Computed values

At the DFT-PBEsol level, MgInAlO4 (Imma) (-0.75% biaxial strain in the (001) plane) shows a m_e* of 0.30 m_e. According to DFT-PBEsol, SrZn2CO (P3m1) has a ΔH_f of -0.48 eV per atom. According to PET-OMat-S (machine-learned potential), Mn2CoPtNi4 (Pmm2) has a volume of 11.9 Å³ per atom. At the DFT-r2SCAN level, ordered Si0.5Ge0.5O2 (P2_1/c) (+1.5% biaxial strain in the (001) plane) shows a volume of 8.7 Å³ per atom. According to DFT-PBEsol, CaInAs (P6_3/mmc) (remark: without LO-TO splitting) has an ω_max(Γ) of 220 cm^-1. At the DFT-PBE level, 2H-gallium monoarsenide (+2% biaxial strain in the (10-10) plane, other dimensions held) shows a wavenumber of the lowest-lying optical phonon at the Brillouin zone centre (negative if imaginary) of 58.11 cm^-1. According to DFT-PBEsol, CdHgZn2S4 (P3m1) has a directionally averaged hole effective mass (harmonic mean) of 0.304 m_e, a shear modulus (VRH average) of 22.76 GPa, a modulus of elasticity (Hill average) of 61.36 GPa, a C11 of 94.29 GPa and a C12 of 52.39 GPa. At the DFT-PBEsol level, ordered Sn0.5Si0.5O2 (I4_1md) shows a volume of 10.0 Å³ per atom. At the r2SCAN+rVV10 level, Sn2Ge2SSe3 (Pm) (+0.75% shear strain between [001] and [100]) shows a m_e* of 0.32 m_e. At the DFT-PBE level, SrCoSO2 (P4/mmm) shows a ΔH_f of -1.14 eV per atom. According to DFT-PBEsol, an atomically thin sheet of ZrPbPBr (+0.8% biaxial strain in its plane) has a mean nearest-neighbour distance of 2.657 angstrom, a vertical distance between the top and bottom atoms of 7.415 angstrom, a shortest Pb nearest-neighbour distance of 2.652 angstrom and a largest Pb–ligand distance in the first coordination shell of 2.652 angstrom. According to optB88-vdW, Zr3Si3N8 (P-6) (on the lattice of Ge3Si3N8) has a m_e* of 0.49 m_e. At the MACE-MPA-0 (machine-learned potential) level, YSc2InN4 (P4mm) (at 7.5 GPa) shows a volume of 12.3 Å³ per atom. At the DFT-PBEsol level, ZrTa6C7 (R-3m) (+1.5% biaxial strain in the (0001) plane) shows a relative change in the (0001) interplanar spacing of -1.042 %. At the DFT-PBEsol level, YSc2Al3N6 (C2/m) (remark: doubtful) shows a m_e* of 0.22 m_e. According to SevenNet-0 (machine-learned potential), TiCoCu2Al8 (P422) has a ΔH_f of -0.27 eV per atom. At the DFT-PBEsol level, GaAl2N3 (Cm) (Cm order with 44% unlike pairs) shows a ΔH_f of -1.22 eV per atom. At the PET-MAD-S 1.6+D3(BJ) (machine-learned potential) level, YSc2Al2N5 (R3m) shows a C44 of 156.1 GPa. According to DFT-r2SCAN, ordered In0.5Al0.5P0.5As0.5 (Pmm2) has a ΔH_f of -0.52 eV per atom. According to SCAN, Sc2YAlN4 (Pmmm) (at 5 GPa) has a volume of 11.2 Å³ per atom. According to DFT-PBE, CaB6 (Pm-3m) has an incompressibility of 150 GPa. As measured, it has a bulk modulus of 170 GPa (powder, synchrotron XRD in a diamond anvil cell at room temperature). According to DFT-PBEsol, Ni3Sb (Pm-3m) has a volume of 12.5 Å³ per atom. In the lab, Ni3Sb (Pmmn) shows a volume of 13.02 Å³/atom (diffraction). At the r2SCAN+D3(BJ)-ATM level, α-LiSiNO shows a computed minimum direct band gap of 6.387 eV. According to DFT-PBE, ordered Ga0.75Al0.25N (Pmc2_1) (+3% uniaxial strain along [100]) has a unit-cell edge length a of 3.291 angstrom, a b lattice parameter of 10.96 angstrom, a lattice parameter c of 5.169 angstrom, a volumetric mass density of 5.205 g/cm^3, a mean nearest-neighbour distance of 1.942 angstrom and a shortest N nearest-neighbour distance of 1.901 angstrom.